triclinic C7H5N3S6 (#2) was studied in M06-2X, where its calculated smallest direct gap equals 3.731 eV.

monoclinic MgHg7O8 (#8) was studied in LDA, where its calculated smallest direct gap equals 0.265 eV.

monoclinic CuNCO (#8) was studied in r²SCAN, where its calculated smallest direct gap equals 2.805 eV.

Within HSE, monoclinic SrCa4O5 (#12) is found to have a calculated smallest direct gap of 5.473 eV.

Within AM05, rhombohedral InGaAl2Sb4 (#160) (remark: doubtful: the gap is so narrow that the bands may be crossed or inverted) is found to have a calculated smallest direct gap of 0.133 eV.

Within evGW@r2SCAN, monoclinic InSH (#6) is found to have a calculated smallest direct gap of 3.447 eV.

orthorhombic Mg4SSe2Te (#25) (at 2 gigapascals) was studied in HSE06@PBE, where its calculated smallest direct gap equals 2.847 eV.

Within HSEsol, wurtzite HgS is found to have a calculated smallest direct gap of 0.355 eV. In the lab, HgS (red HgS, P3121) shows a band gap of 2.1 eV.

BeCdZnSe3 (Imm2) was studied in GLLB-SC, where its calculated smallest direct gap equals 2.470 eV.

Within HSE06+D3, monoclinic Ti2Br3ClI2 (#6) (+1.5% shear, axes [001] and [010]) is found to have a calculated smallest direct gap of 1.595 eV, an energy relative to the unstrained cell of 0.070 meV/atom and a shear stress of 0.055 GPa.

monoclinic Mg4S2I3Br (#8) was studied in GW (G0W0@r2SCAN), where its calculated smallest direct gap equals 4.311 eV.

Within HSE06+D3(BJ), trigonal Ga3AlSe3S (#156) (at 3 gigapascals) is found to have a calculated smallest direct gap of 2.280 eV and a median energy of the optical transitions of 6.042 eV.

Within LAK, Pb3ZrSn2O9 (Cm) is found to have a calculated smallest direct gap of 3.757 eV.

Within r2SCAN0, C12H16CdN2Se8 (C2/m) is found to have a calculated smallest direct gap of 2.577 eV.

monoclinic Pb4CdS2Te3 (#8) was studied in HSE, where its calculated smallest direct gap equals 1.177 eV.

InAl5N6 (P3m1) (-1% biaxial strain in the (0001) plane) was studied in GLLB-SC, where its calculated smallest direct gap equals 2.564 eV.

Within CAM-B3LYP, orthorhombic GeAsSe (#52) (+0.75% (001) biaxial strain) is found to have a calculated smallest direct gap of 5.182 eV.

Within r2SCAN0, ScAlN2 (C2/m) is found to have a calculated smallest direct gap of 3.932 eV.

Within DD-r2SCANH, TiSiO4 (I41/a) (+4.5% uniaxial strain along [110]) is found to have a calculated smallest direct gap of 4.157 eV.

Within HSE06+D3(BJ), orthorhombic C2Cl4N3As (#63) (in the C2Cl4N3P lattice) is found to have a calculated smallest direct gap of 4.198 eV.

Within HSE06@PBE, cubic NaCaHfNbO6 (#216) is found to have a calculated smallest direct gap of 4.439 eV.

orthorhombic BiNbO4 (#36) (uniaxial strain ∥ [010]: +2%, transverse dimensions constant) was studied in LAK, where its calculated smallest direct gap equals 3.273 eV. As measured, unstrained BiNbO4 (P-1) has a band gap of 3.36 eV (powder, diffuse reflectance).

orthorhombic C3H3BrO2 (#36) (at 1 gigapascals) was studied in HSE06+D3, where its calculated smallest direct gap equals 4.144 eV and its median energy of the optical transitions equals 10.48 eV.

Within r2SCAN+rVV10, triclinic AlSe2 (#1) is found to have a calculated smallest direct gap of 1.623 eV.

Within SCAN, InGaB2As4 (Cm) is found to have a calculated smallest direct gap of 0.372 eV.

Within GW (G0W0@r2SCAN), Zn2SnPbW2O12 (P-3) is found to have a calculated smallest direct gap of 2.573 eV.

ilmenite CdTiO3 (#148) (at 4 gigapascals) was studied in GGA-PBEsol, where its calculated smallest direct gap equals 3.157 eV. As measured, CdTiO3 (R-3) has a band gap of 4.03 eV (film, 174.85 nm, UV-Vis transmission).

Within HSE06@PBE, rhombohedral HgCdS2 (#160) (in the HgZnS2 lattice) is found to have a calculated smallest direct gap of 1.306 eV.

Within r2SCAN0, rhombohedral CdZrF6 (#148) is found to have a calculated smallest direct gap of 9.933 eV.

hexagonal Ga4Se3S (#186) (uniaxial strain ∥ [1-100]: -1.2%) was studied in rev-vdW-DF2, where its calculated smallest direct gap equals 0.922 eV.

Within HSE06+D3, hexagonal Kr (#194) (uniaxial strain ∥ [1-100]: +2%) is found to have a calculated smallest direct gap of 8.635 eV. In the lab, unstrained Kr (solid, Fm-3m) shows a band gap of 11.6 eV (single crystal).

Within M06-SX, hexagonal PbSe (#186) is found to have a calculated smallest direct gap of 0.405 eV. Measurements on PbSe (rocksalt, Fm-3m) find a smallest direct gap of 0.29 eV (300 K).